Calculated properties

L-SbOF in Pnma by PBE+D3(BJ) -> lattice parameter a 8.725 angstrom, lattice parameter b 4.121 angstrom, crystal density 5.279 g/cm^3, nearest-neighbor distance averaged over all atoms 2.016 angstrom, shortest Sb–X distance (X any atom) 2.008 angstrom [experiment: a = 8.873, b = 4.099, c = 5.483 Å (diffraction, on the paper's own axes)]
VTa3S10 in Pmm2, No. 25, at a pressure of 3 GPa by DFT-PBE -> lattice parameter a 4.572 angstrom, lattice parameter b 8.725 angstrom, unit cell dimension c 7.496 angstrom, crystal density 5.077 g/cm^3, nearest-neighbor distance averaged over all atoms 2.301 angstrom, shortest Ta–neighbor distance in the first coordination shell 2.246 angstrom
aluminum (Al) by DFT-r2SCAN -> lattice parameter a 3.989 angstrom, crystal density 2.823 g/cm^3, nearest-neighbor distance averaged over all atoms 2.821 angstrom [experiment: a = 4.049 Å (fcc, powder XRD), density = 2.7 g/cm³ (cubic, 293 K)]
KLi2BN2 in I4/mmm by DFT (LDA) -> lattice parameter a 3.827 angstrom, unit cell dimension c 8.993 angstrom, crystal density 2.315 g/cm^3, nearest-neighbor distance averaged over all atoms 1.826 angstrom
AlB3N4 in Pm, No. 6 by rev-vdW-DF2 -> lattice parameter a 4.472 angstrom, lattice parameter b 2.631 angstrom, unit cell dimension c 5.221 angstrom, crystal density 3.147 g/cm^3, nearest-neighbor distance averaged over all atoms 1.543 angstrom, β (conventional cell) 97.41 °
Al3Ga4Sb7 in R3m, No. 160 by DFT-PBEsol -> lattice parameter a 4.342 angstrom, unit cell dimension c 74.38 angstrom, crystal density 4.972 g/cm^3, nearest-neighbor distance averaged over all atoms 2.654 angstrom
AuCuSn2 in P-31m, +2.4% uniaxial strain along [1-100] by DFT-PBEsol -> lattice parameter a 7.463 angstrom, unit cell dimension c 5.227 angstrom, crystal density 10.04 g/cm^3, nearest-neighbor distance averaged over all atoms 2.682 angstrom, shortest Sn–neighbor distance in the first coordination shell 2.742 angstrom, distance from tin to the furthest atom in its first coordination sphere 2.861 angstrom
InAgKCsCl6 in P4/nmm, No. 129 by DFT-PBEsol -> lattice parameter a 7.299 angstrom, unit cell dimension c 10.30 angstrom, crystal density 3.675 g/cm^3, nearest-neighbor distance averaged over all atoms 2.751 angstrom
HfZrTiN3 in Imm2, -0.8% biaxial strain in the (001) plane by DFT-PBE -> lattice parameter a 3.141 angstrom, lattice parameter b 4.444 angstrom, unit cell dimension c 9.556 angstrom, crystal density 8.954 g/cm^3, nearest-neighbor distance averaged over all atoms 2.205 angstrom, shortest Ti–neighbor distance in the first coordination shell 2.203 angstrom
TiZrSi2 in P21/m, No. 11, ε_biax = -0.5% in the (010) plane by DFT-PBE -> lattice parameter a 5.157 angstrom, lattice parameter b 3.737 angstrom, unit cell dimension c 6.777 angstrom, crystal density 4.966 g/cm^3, nearest-neighbor distance averaged over all atoms 2.547 angstrom, shortest Si–neighbor distance in the first coordination shell 2.427 angstrom
YCo4Al4Sn4 in I4/mmm by DFT-PBE -> lattice parameter a 8.878 angstrom, unit cell dimension c 5.412 angstrom
AlZr2Ti in R-3m, No. 166 by DFT-PBE -> lattice parameter a 4.838 angstrom, unit cell dimension c 11.79 angstrom, crystal density 5.364 g/cm^3, nearest-neighbor distance averaged over all atoms 2.942 angstrom, shortest Al–neighbor distance in the first coordination shell 2.956 angstrom, distance from aluminum to the furthest atom in its first coordination sphere 2.958 angstrom
GaAl2In2Y3N8 in Cm, No. 8 by DFT-PBEsol -> lattice parameter a 21.09 angstrom, lattice parameter b 3.214 angstrom, unit cell dimension c 5.655 angstrom, crystal density 6.381 g/cm^3, nearest-neighbor distance averaged over all atoms 2.174 angstrom, β (conventional cell) 96.26 °
anatase-type zirconium dioxide by DFT-PBE -> lattice parameter a 4.032 angstrom, unit cell dimension c 10.77 angstrom, crystal density 4.674 g/cm^3, nearest-neighbor distance averaged over all atoms 2.084 angstrom [experiment: ZrO2 (monoclinic baddeleyite, P21/c): density = 5850 kg/m³, or 5.85 g/cm³ (298 K)]
silica (SiO2) in Ima2, No. 46 by DFT-PBEsol -> lattice parameter a 9.831 angstrom, lattice parameter b 8.637 angstrom, unit cell dimension c 5.147 angstrom, crystal density 1.826 g/cm^3, nearest-neighbor distance averaged over all atoms 1.615 angstrom, shortest O–neighbor distance in the first coordination shell 1.609 angstrom [experiment: SiO2 (amorphous, fused silica): density = 2.21 g/cm³ (298 K)]
CaCsI2Br in Pmmm, No. 47 by DFT-PBEsol -> lattice parameter a 4.471 angstrom, lattice parameter b 5.548 angstrom, unit cell dimension c 8.243 angstrom, crystal density 4.116 g/cm^3, nearest-neighbor distance averaged over all atoms 3.172 angstrom, shortest Br–neighbor distance in the first coordination shell 2.774 angstrom [experiment: CaCsI2Br (phase not stated): density = 3.9 g/cm³ (single crystal, Eu-doped)]
hcp titanium by DFT-PBEsol -> lattice parameter a 2.901 angstrom, unit cell dimension c 4.589 angstrom, crystal density 4.755 g/cm^3, nearest-neighbor distance averaged over all atoms 2.841 angstrom, shortest Ti–neighbor distance in the first coordination shell 2.841 angstrom, distance from titanium to the furthest atom in its first coordination sphere 2.901 angstrom [experiment: a = 2.95, c = 4.688 Å (A3 (hcp)), density = 4.5 g/cm³ (α, hexagonal)]
Mg4MnO5 in P3m1 by PBE+U -> lattice parameter a 3.334 angstrom, unit cell dimension c 26.11 angstrom
NiCo2Fe3 in P4/mmm, No. 123, ε_biax = -2.4% in the (001) plane by DFT-PBEsol -> lattice parameter a 2.780 angstrom, unit cell dimension c 8.580 angstrom, crystal density 8.614 g/cm^3, nearest-neighbor distance averaged over all atoms 2.427 angstrom, shortest Co–neighbor distance in the first coordination shell 2.424 angstrom, lattice strain perpendicular to the (001) planes 4.667 %
AlScGaInO6 in R3, No. 146, ε_[0001] = -0.5%, uniaxial by DFT-PBEsol -> lattice parameter a 5.175 angstrom, unit cell dimension c 13.68 angstrom, crystal density 5.534 g/cm^3, nearest-neighbor distance averaged over all atoms 1.964 angstrom, shortest Ga–neighbor distance in the first coordination shell 1.964 angstrom, distance from gallium to the furthest atom in its first coordination sphere 2.110 angstrom
Mo4S2Se3Te3 in Pm, -0.75% uniaxial strain along [100] by PBE+D3(BJ) -> lattice parameter a 5.904 angstrom, lattice parameter b 3.311 angstrom, unit cell dimension c 12.81 angstrom, crystal density 7.088 g/cm^3, nearest-neighbor distance averaged over all atoms 2.554 angstrom, shortest Se–neighbor distance in the first coordination shell 2.515 angstrom
Ba2ZrSnO6 in P4/mmm, +3% uniaxial strain along [001] by DFT-PBEsol -> lattice parameter a 4.139 angstrom, unit cell dimension c 8.508 angstrom, crystal density 6.614 g/cm^3, nearest-neighbor distance averaged over all atoms 2.249 angstrom, shortest Zr–neighbor distance in the first coordination shell 2.070 angstrom, distance from zirconium to the furthest atom in its first coordination sphere 2.144 angstrom
Ga3AlSc2P6 in Cm, No. 8, at a pressure of 1.5 GPa by DFT-PBE -> lattice parameter a 11.44 angstrom, lattice parameter b 5.163 angstrom, unit cell dimension c 7.561 angstrom, crystal density 3.874 g/cm^3, nearest-neighbor distance averaged over all atoms 2.419 angstrom, mean bond length between the P site and its 5 nearest neighbours 2.564 angstrom
HfZrGe2O8 in P2 by DFT-PBE -> lattice parameter a 5.467 angstrom, lattice parameter b 5.488 angstrom, unit cell dimension c 5.717 angstrom, crystal density 5.966 g/cm^3, nearest-neighbor distance averaged over all atoms 1.932 angstrom, β (conventional cell) 118.2 °
Sn3PbO4 in R3m, at 1 GPa by rev-vdW-DF2 -> lattice parameter a 3.863 angstrom, unit cell dimension c 38.15 angstrom, crystal density 6.339 g/cm^3, nearest-neighbor distance averaged over all atoms 2.210 angstrom, mean bond length between the Pb site and its 4 nearest neighbours 2.341 angstrom
InCdCuO3 in P3m1, No. 156 by DFT-r2SCAN -> lattice parameter a 3.304 angstrom, unit cell dimension c 7.833 angstrom, crystal density 7.599 g/cm^3, nearest-neighbor distance averaged over all atoms 2.202 angstrom, shortest O–neighbor distance in the first coordination shell 2.135 angstrom, distance from oxygen to the furthest atom in its first coordination sphere 2.489 angstrom
GaInN2 in Pmn21, No. 31 by DFT (LDA) -> lattice parameter a 3.309 angstrom, lattice parameter b 5.821 angstrom, unit cell dimension c 5.361 angstrom, crystal density 6.835 g/cm^3, nearest-neighbor distance averaged over all atoms 1.973 angstrom
Mo3WTe8 in Pmm2, No. 25, ε_biax = +2% in the (010) plane by rev-vdW-DF2 -> lattice parameter a 3.617 angstrom, lattice parameter b 14.02 angstrom, unit cell dimension c 6.264 angstrom, crystal density 7.805 g/cm^3, nearest-neighbor distance averaged over all atoms 2.748 angstrom, shortest Te–neighbor distance in the first coordination shell 2.747 angstrom
epsilon-SnAg3 in Pmmn, No. 59 by DFT-PBE -> lattice parameter a 4.898 angstrom, lattice parameter b 6.058 angstrom, unit cell dimension c 5.235 angstrom, crystal density 9.457 g/cm^3, nearest-neighbor distance averaged over all atoms 2.982 angstrom, shortest Ag–neighbor distance in the first coordination shell 2.973 angstrom [experiment: a = 2.99, c = 4.81 Å (on the paper's own axes), density = 9.93 g/cm³ (Cu3Ti type (oP8))]
Mo2SSe2Te in P3m1, P3m1 order with 31% unlike pairs by r2SCAN+D3(BJ) -> lattice parameter a 3.322 angstrom, unit cell dimension c 13.13 angstrom, crystal density 6.744 g/cm^3, nearest-neighbor distance averaged over all atoms 2.523 angstrom
Zn4TeSe3 in P-43m by DFT-PBE -> lattice parameter a 5.851 angstrom, crystal density 5.189 g/cm^3, nearest-neighbor distance averaged over all atoms 2.520 angstrom, shortest Te–neighbor distance in the first coordination shell 2.620 angstrom, distance from tellurium to the furthest atom in its first coordination sphere 2.620 angstrom
Sc2InN3 in P-3m1 by DFT-PBE -> lattice parameter a 3.246 angstrom, unit cell dimension c 15.82 angstrom, crystal density 5.678 g/cm^3, nearest-neighbor distance averaged over all atoms 2.282 angstrom